Computed values

- Cd2GeSiO6 (R3, no. 146), +2.4% uniaxial deformation along [0001]: r2SCAN calculated minimum direct band gap 2.651 eV
- TiLaO3 (titanium lanthanum oxide) (R-3, no. 148): PET-OMat-S (machine-learned potential) average volume per atom 13.8 Å3/atom [experiment: TiLaO3 (Pm-3m): volume = 12.05 Å³/atom (diffraction)]
- CdZn4Se5 (I-4m2), -1% biaxial strain in the (100) plane: Stillinger-Weber (force field) average volume per atom 23.4 Å3/atom
- Al4P2AsBi (Pmm2), at 1.5 GPa: PBE a-axis lattice constant 4.045 Å, lattice parameter b 8.113 Å, cell length c 5.742 Å, volumetric mass density 3.998 g/cm^3, nearest-neighbor distance averaged over all atoms 2.447 Å, Bi-site bond length averaged over the 4 nearest neighbours 2.670 Å
- CsAgO (cesium silver oxide) (I4/mmm, no. 139), input structure in space group I4/m: PBE relative energy E_rel (reference: I4/mmm structure) -0.01 meV per atom
- In2GaAlO6 (indium gallium aluminum oxide) (P-6m2, no. 187), under biaxial strain of -1.5% in the (0001) plane: r2SCAN me* 0.27 m₀
- β-NaS, +1% uniaxial deformation along [0001]: PBE average volume per atom 22.8 Å3/atom [experiment: unstrained NaS (R-3m): volume = 26.23 Å³/atom (diffraction)]
- ScTeCl, two-dimensional crystal, uniaxially strained by -2% along a shortest lattice vector: r2SCAN me* 0.90 m₀
- SnGe2SiO8 (C2/m, no. 12): r2SCAN heat of formation -2.04 eV/atom
- Nb2CN (P4/mmm, no. 123): PET-OMat-S (machine-learned potential) (remark: without LO-TO splitting) maximum zone-center phonon frequency (no LO-TO splitting) 506 cm⁻¹
- Mo3SnS8 (Imm2): PBE+D3(BJ) distance from sulfur to the furthest atom in its first coordination sphere 2.573 Å
- Pd4S (palladium sulfide) (P-421c, no. 114): r2SCAN density of electronic states g(E) within roughly 0.2 eV on either side of the Fermi level 0.507 states/eV per atom
- Sc3AlN4 (Imm2): PBEsol average volume per atom 12.3 Å3/atom
- intermetallic W2Mo3 (C2/m, no. 12), +2% uniaxial deformation along [001]: LDA density of electronic states g(E) within roughly 0.2 eV on either side of the Fermi level 0.581 states/eV per atom
- CuPt-ordered InGaSb2: PBE lowest ω_opt(Γ) (< 0 if imaginary) 35.13 cm⁻¹
- Zr4GeSb7 (Pm, no. 6), under biaxial strain of +1.6% in the (001) plane: PET-MAD-S 1.6 (machine-learned potential) E(ε) − E(0) 6.056 meV per atom, mean in-plane stress σ∥ (positive = tensile) 2.505 GPa
- La2RuAlO6 (lanthanum ruthenium aluminum oxide) (I4/m, no. 87): MS2 (remark: doubtful: it includes the strain energy of another functional's geometry) heat of formation -2.92 eV/atom
- Cs4Fe3NiF12 (cesium iron nickel fluoride) (Im-3m, no. 229): PBE+U a-axis lattice constant 8.625 Å
- LaTiNO2 (I212121, no. 24): PBEsol calculated minimum direct band gap 1.368 eV
- CuMgO2 (copper magnesium oxide) (P4/mmm, no. 123): PBEsol volumetric mass density 3.525 g/cm^3, nearest-neighbor distance averaged over all atoms 1.953 Å, a-axis lattice constant 2.762 Å, cell length c 7.402 Å, Mg-site bond length averaged over the 4 nearest neighbours 1.953 Å
- BaHf2O5 (C2/m): PBE calculated minimum direct band gap 4.067 eV
- AlGaN2 (aluminum gallium nitride) (P3m1, no. 156): HSE06 calculated Eg 3.91 eV
- thortveitite-type Cu2P2O7: vdW-DF magnetic moment per atom 0.00 μB/atom
- ScYO3 (scandium yttrium oxide) (R3c, no. 161), -1.5% uniaxial deformation along [0001]: r2SCAN average lateral strain 0.317 %